First-principles data

| Compound | Symmetry | System | experiment | Functional | Remark | Result |
|---|---|---|---|---|---|---|
| CdMg3O4 | P3m1 | - | - | PET-OMat-S (machine-learned potential) | - | Voigt–Reuss–Hill shear modulus 39.74 GPa; VRH Young's modulus 105.9 GPa; C11 157.6 GPa; C12 76.52 GPa; C13 79.66 GPa; C33 163.3 GPa |
| GeSiO4 | Cmmm | +2% biaxial strain in the (100) plane | - | HSE06@PBE | - | calculated direct gap E_g,dir 4.442 eV |
| C40 TaSi2 | P6222 | - | - | RPBE | - | average DOS within approximately ±0.2 eV of the Fermi level 0.363 states/eV per atom |
| LiHS | Pcca | - | LiHS (Ama2): volume 15.90 Å³/atom (diffraction) | SevenNet-0 (machine-learned potential) | - | atomic volume 16.2 Å³ per atom |
| GaYN2 | P3m1 | - | - | PBEsol | doubtful | hole effective mass m_h* harmonically averaged over directions 1.691 mₑ |
| Fe2CoPd3Ni2 | Pmmm | -1.5% biaxial strain in the (100) plane | - | MACE-MPA-0 (machine-learned potential) | - | strain energy per atom 4.062 meV/atom; mean in-plane stress (negative in compression) -3.496 GPa |
| HfTiCl8 | P2 | +1.5% uniaxial strain along [001] | - | PBE+D3(BJ) | - | strain energy per atom 0.218 meV/atom; uniaxial tensile stress (negative in compression) 0.175 GPa |
| CdI2 | - | 2D sheet, -1% biaxial strain in its plane | - | LDA | doubtful | hole effective mass m_h* harmonically averaged over directions 0.590 mₑ |
| WMoS4 | Pm | +2.25% biaxial strain in the (001) plane | - | GFN1-xTB (tight binding) | doubtful | effective mass of electrons 0.69 mₑ |
| ScGaGeSiO7 | P1 | -2% biaxial strain in the (001) plane | - | r2SCAN | without LO-TO splitting | maximum zone-center phonon frequency (no LO-TO splitting) 1071 cm-1 |
| Sc3BSn | Pm-3m | +2% uniaxial strain along [111] | - | r2SCAN | - | min. optical phonon freq. at Γ (imag. as negative) 114.0 cm-1 |
| L12 TaCo3 | Pm-3m | at 5 GPa | - | LDA | - | DOS(E_F) 0.868 states/eV per atom; avg. Fermi velocity v_F 2.781 10⁵ m/s |
| Fe3GaB | Pm-3m | on the lattice of Fe3GaN | - | WC | - | calculated band gap 0.00 eV |
| Rh2CoPtAl4 | P4/mmm | - | - | r2SCAN | - | formation energy from the elements -0.97 eV/atom |
| NbWSSe3 | P3m1 | -3% biaxial strain in the (0001) plane | - | PBE+D3(BJ) | - | average DOS within approximately ±0.2 eV of the Fermi level 0.551 states/eV per atom; strain energy per atom 26.79 meV/atom; mean in-plane stress (negative in compression) -7.327 GPa |
| Nb6InSn | Pm-3 | - | - | MACE-MPA-0 (machine-learned potential) | - | min. optical phonon freq. at Γ (imag. as negative) 74.45 cm-1 |